First-principles data

Task: estimate the r²SCAN result for Tl2AgInSb2Te2Se4 (C2/m).
Answer: mean atomic volume 28 A^3/atom

Task: estimate the r²SCAN result for Na2TaNbO4 (Pm).
Answer: mean atomic volume 11 A^3/atom

Q: What does HSE06 give for V2O5 (P6/mmm)?
A: The mean atomic volume is 16 A^3/atom.
Measurements on V2O5 (Pmmn) find a volume of 12.80 Å³/atom (292 K, diffraction).

Q: What does r²SCAN give for TiWIr2Pt2Zn2 (P-4m2)?
A: The mean atomic volume is 15 A^3/atom.